- IGZO (InGaZnO₄) [No. 160], (112̄0) facet, 5.0 Å thick film: HSE06@PBE CBM depth below vacuum 4.55 eV
- Si₂Sn [No. 44], (010) facet, H-terminated 12.4 Å slab: PBE centre-to-centre vertical distance between the film's highest and lowest atoms other than hydrogen 10.25 Å, minimum pair distance r_min (H atoms omitted) 2.363 Å
- LuCu5 [F-43m], neutral Cu vacancy (6-fold site), 24-atom cell, Cu-rich: r2SCAN+SOC (remark: doubtful: it includes the strain energy of another functional's geometry) formation enthalpy 1.08 eV
- zirconium dioxide (ZrO₂) [No. 29], (100) facet, 10.6 Å thick film: HSE06@PBE calculated minimum direct band gap 5.631 eV; vs measured: bulk ZrO2 (monoclinic, P21/c): smallest direct gap = 5.3 eV (electron energy loss spectroscopy)
- rock-salt TiN [Fm-3m], S substituting for N, 1 in 16: r²SCAN (remark: doubtful) substitution energy 3.09 eV
- ordered Sn₀.₂₅Si₀.₅Ge₀.₂₅ [No. 156]: GFN1-xTB (tight binding) frequency of the highest optical mode at Γ in the computed cell 373.9 cm-1, mixing energy relative to SnSi₃ and SnGe₃ in the P3m1 structure -27.55 meV/atom
- ordered Ta₀.₅Nb₀.₅Sb [No. 44], (010) facet, 5.6 Å thick film: PBEsol vacuum work function 4.25 eV
- ordered Hf₀.₂Zr₀.₈Se₂ [No. 166], neutral Se monovacancy (VSe) (site 3 of 5), 45-atom supercell, referenced to the pure elements: r²SCAN (remark: doubtful: it includes the strain energy of another functional's geometry) formation enthalpy 0.06 eV